First-principles data

DFT (LDA) gives ordered Ga0.5Al0.5P in P3m1, trigonal a volume per atom of 19.9 A^3/atom.
DFT (PBEsol) predicts that ordered Al0.5Sc0.25In0.25N in P2/m, monoclinic has a volume per atom of 10.1 A^3/atom.
When LiZn (Fd-3m) is measured, the volume is 15.14 Å³/atom (diffraction). DFT (PBE) gives LiZn in Fd-3m, cubic a volume per atom of 14.7 A^3/atom.
DFT (PBE) gives ordered In0.5Ga0.5As in P3m1, trigonal a volume per atom of 26.7 A^3/atom.